DFT results

r2SCAN gives Mg2Zn3Se5 (R3m) a mean electron mass of 0.16 electron masses.

HSE06 gives ScRhGa (P-6m2) an elastic constant C13 of 59.65 GPa, an elastic constant C33 of 183.1 GPa, an elastic constant C44 of 31.64 GPa, a Poisson's ratio (Hill average) of 0.361, a longitudinal speed of sound in a polycrystal of 5.077 km/s and a transverse speed of sound in a polycrystal of 2.371 km/s.

HISS gives NbIrTiAl (F-43m) (remark: not the ground state; without LO-TO splitting) a top optical phonon of 326 cm⁻¹.

r2SCAN gives CsK3Zn2Se4 (Cm) an energy of formation of -1.22 eV per atom.

PBEsol gives ZrIrBi (F-43m) a lowest optical phonon at the zone centre (negative if imaginary) of 149.5 cm⁻¹, a mean lattice thermal conductivity at 300 K of 13.47 W/(m K) and a mean lattice thermal conductivity at 300 K with a single isotope of each element of 13.61 W/(m K).

HSE12 predicts that AgTeO (P1) (-3% biaxial strain in the (001) plane, other dimensions held) has a calculated band gap of 1.09 eV.

In the lab, Cu2GeSe3 (Cc) shows a volume of 21.48 Å³/atom (293 K, diffraction). PET-MAD-S 1.6 (machine-learned potential) predicts that orthorhombic copper germanium selenide (Imm2) has a volume of 21.6 Å³ per atom.

r2SCAN gives Mg4Te7O (R3) a mean electron mass of 0.62 electron masses.

DD-r2SCANH gives Rb3TlSi2Se6 (P1) a calculated band gap of 3.77 eV.

HSE06 gives InGa2AlSb3As (P1) a calculated band gap of 0.92 eV.

HISS predicts that HfSe (P63/mmc) has a calculated band gap of 0.00 eV.

When unstrained TiO2 (rutile, P42/mnm) is measured, the highest zone-centre phonon is 826 cm⁻¹ (Raman). PBEsol predicts that baddeleyite titanium(IV) oxide (+1.5% biaxial strain in the (001) plane) (remark: without LO-TO splitting) has a top optical phonon of 754 cm⁻¹.

PET-OMAD-S (machine-learned potential) gives V2RhC (R3m) a bulk modulus of 245 GPa.

PET-OMAD-S (machine-learned potential) predicts that KLiSe (P4/nmm) has a shear modulus (Hill average) of 15.37 GPa, a Young's modulus (Hill average) of 38.18 GPa, an elastic constant C11 of 48.69 GPa, an elastic constant C12 of 11.34 GPa, an elastic constant C13 of 16.55 GPa and an elastic constant C33 of 36.37 GPa.

PBEsol predicts that AgCuGa4 (P4/mmm) has a density of states within about 0.4 eV of the Fermi level of 0.293 states/eV per atom.

AM05 gives BaBi2Al2O7 (R32) (-0.75% biaxial strain in the (0001) plane) an energy relative to the unstrained cell of 0.772 meV/atom and a mean in-plane stress, positive in tension of -0.920 GPa.

PBEsol gives GaAl2As2Sb (I-4m2) a mean electron mass of 0.07 electron masses.

GW (G0W0@HSE06) predicts that Nb3VS10 (Pm) has a calculated band gap of 1.21 eV.

rev-vdW-DF2 predicts that FeRhCoSi (F-43m) (-2% uniaxial strain along [001]) has a net moment of 1.16 μB per atom.

HSE06 gives MoCu3 (P63/mmc) a density of states within about 0.2 eV of the Fermi level of 0.532 states/eV per atom.

HSE06+BSE gives magnesium germanium nitride (MgGeN2) (I-42d) a refractive index at 589 nm with excitons of 2.314.

HSE06 gives YNiHgSn2 (I-4m2) a lowest optical phonon at the zone centre (negative if imaginary) of -42.43 cm⁻¹.

HSE06 predicts that MgLa2Al (P4/mmm) has a calculated band gap of 0.00 eV.

r2SCAN gives MgLi4P2 (P42/mnm) (remark: doubtful: two programs disagree under PBEsol) a lattice constant c of 4.229 Å and a mean distance from the Li site to its 9 nearest neighbours of 2.647 Å.